Computed values

Compound & Space group & Case & Method & Remark & Result & lab value \\
\hline
alpha-PbO2-type germania & Pbcn & +0.75% (001) biaxial strain & PBEsol & - & static dielectric constant 15 & unstrained GeO2 (P42/mnm): static permittivity 14.5 (single crystal, in the basal plane, infrared reflectance) \\
CuNiSn4 & P4/mmm & - & LDA & - & density of electronic states g(E) within roughly 0.2 eV on either side of the Fermi level 0.366 states/eV per atom & - \\
B-tantala & - & ε_biax = -1.5% in the (001) plane, all other strains zero & r2SCAN & - & strain energy 6.466 meV atom⁻¹; half-trace of the in-plane stress tensor (compression negative) -5.932 GPa & - \\
AgPt2Zn & I-4m2 & - & PBEsol & - & formation energy per atom -0.2 eV/atom & - \\
ZrPtNi4 & F-43m & - & r2SCAN & - & formation energy per atom -0.5 eV/atom & - \\
tetragonal Rb₂TiCl₄Br₂ & I4/mmm & +0.8% (001) biaxial strain & MS0 & - & calculated minimum vertical band gap 2.457 eV & - \\
SeIBr & P1 & - & rVV10 & - & maximum phonon frequency at Γ (simulation cell) 231.8 cm-1 & - \\
monoclinic Ti₂Rh₃Au intermetallic & P2/m & - & PET-OMat-S (machine-learned potential) & doubtful: the cell and its end members may not have kept one structure & formation energy referenced to the Cmmm phases of TiRh₂ and TiAu₂ -11.75 meV atom⁻¹ & - \\
PbSnSeS & Pmm2 & +3% biaxial strain in the (100) plane, other dimensions held & r2SCAN & doubtful: the gap is so narrow that the bands may be crossed or inverted & calculated band gap 0.1 eV & - \\
tetragonal Ti₃TaRu₄ intermetallic & P4/mmm & - & PET-OMat-S (machine-learned potential) & without LO-TO splitting & maximum zone-center phonon frequency (no LO-TO splitting) 340 cm-1 & - \\
tetragonal LiHg₂TlSe₄ (lithium mercury thallium selenide) & I4̄2m & - & PET-MAD-S 1.6 (machine-learned potential) & - & formation energy per atom -0.5 eV/atom & - \\
A15 trichromium silicide & - & -1% (111) biaxial strain & r2SCAN+rVV10 & - & density of electronic states g(E) within roughly 0.2 eV on either side of the Fermi level 0.635 states/eV per atom; strain energy 3.833 meV atom⁻¹; half-trace of the in-plane stress tensor (compression negative) -5.599 GPa & - \\
La3RuZn2 & P4/mmm & - & HISS & - & calculated band gap 0.0 eV & - \\
orthorhombic RbAu₂PSe₄ & I222 & pressure: 1.5 GPa & SOGGA & - & volume 26 Å^3/atom & - \\
rhombohedral MoV₂TaC₄ (molybdenum vanadium tantalum carbide) & R3m & - & PBEsol & - & incompressibility 330 GPa & - \\
rhombohedral HYSe₂ & R3m & - & r2SCAN & - & calculated band gap 0.0 eV & - \\
Sc3GaAlN5 & R3m & - & r2SCAN & without LO-TO splitting & maximum zone-center phonon frequency (no LO-TO splitting) 780 cm-1 & - \\
YAsTe & P4/nmm & at 3 GPa & PBEsol & - & lowest zone-center optical phonon frequency (negative if imaginary) 50.95 cm-1 & - \\
HfPd5Al & P4/mmm & - & PBEsol & - & density of electronic states g(E) within roughly 0.2 eV on either side of the Fermi level 0.182 states/eV per atom; Hill-averaged shear modulus GH 74.73 GPa; polycrystalline Young's modulus (Hill) 196.3 GPa; elastic stiffness c11 253.9 GPa; elastic stiffness c12 139.9 GPa; elastic stiffness c13 135.6 GPa & - \\
trigonal In₇Sn₂ intermetallic & P3̄1m & -0.8% (112̄0) biaxial strain & OFR2 & - & strain energy 0.600 meV atom⁻¹; half-trace of the in-plane stress tensor (compression negative) -0.570 GPa & - \\
AlAsO4 & F-43m & - & PET-OMAD-S (machine-learned potential) & without LO-TO splitting & maximum zone-center phonon frequency (no LO-TO splitting) 1082 cm-1 & - \\
cubic Li₂AuGa intermetallic & F4̄3m & - & PBEsol & - & density of electronic states g(E) within roughly 0.2 eV on either side of the Fermi level 0.294 states/eV per atom; avg. Fermi velocity vF 10.41 10⁵ m/s; Drude plasma energy ħω_p averaged over directions 7.732 eV; orientation-averaged ρλ product 8.870 10⁻¹⁶ Ω m² & - \\
tetragonal Ba₂CuTeO₆ & I4/mmm & - & HSE06 & - & formation energy per atom -1.8 eV/atom & - \\
orthorhombic MnAu₂ intermetallic & Immm & - & r2SCAN & - & formation energy per atom -0.3 eV/atom & - \\
tetragonal Ta₂CrIr intermetallic & P4/mmm & - & HSEsol & without LO-TO splitting & maximum zone-center phonon frequency (no LO-TO splitting) 302 cm-1 & - \\
Y2TaNbO8 & P2 & - & HSE06 & - & crystal density 6.576 g/cc; nearest-neighbor distance averaged over all atoms 1.965 Å; lattice constant a 5.105 Å; b lattice parameter 5.451 Å; c-axis lattice parameter 5.292 Å; lattice angle β of the conventional cell 96.33 ° & - \\
tetragonal Hf₂Pt₂GaSb (hafnium platinum gallium antimonide) & I4̄2d & - & PBEsol & - & incompressibility 154 GPa & - \\
trigonal HfNb₂Mo₃N₆ (hafnium niobium molybdenum nitride) & P312 & - & PBEsol & - & lowest zone-center optical phonon frequency (negative if imaginary) 151.9 cm-1; phonon resistivity ρph perpendicular to c at T = 300 K 27.52 μΩ cm; 300 K lattice-scattering resistivity along c 45.81 μΩ cm; dimensionless electron–phonon coupling λel-ph 0.806; mean free path of electrons at 300 K 3.442 nm & - \\
tetragonal BaZnGa₂Al intermetallic & I4̄m2 & - & LDA & - & lowest zone-center optical phonon frequency (negative if imaginary) 70.94 cm-1 & - \\
orthorhombic SiGeN₂ & Pmn2₁ & - & PBEsol & - & hole eff. mass (directional harmonic avg.) 0.359 m_0; Hill-averaged shear modulus GH 68.01 GPa; polycrystalline Young's modulus (Hill) 174.7 GPa; maximum phonon frequency at Γ (simulation cell) 962.2 cm-1; formation energy referenced to the Pnnm phases of SiN and GeN -17.43 meV atom⁻¹; νH 0.285 & - \\
MnP-type iridium monosilicide & - & - & PET-OMAD-S (machine-learned potential) & - & incompressibility 218 GPa & - \\
Y6AlSn & P4/mmm & - & PET-OMAD-S (machine-learned potential) & without LO-TO splitting & maximum zone-center phonon frequency (no LO-TO splitting) 206 cm-1 & - \\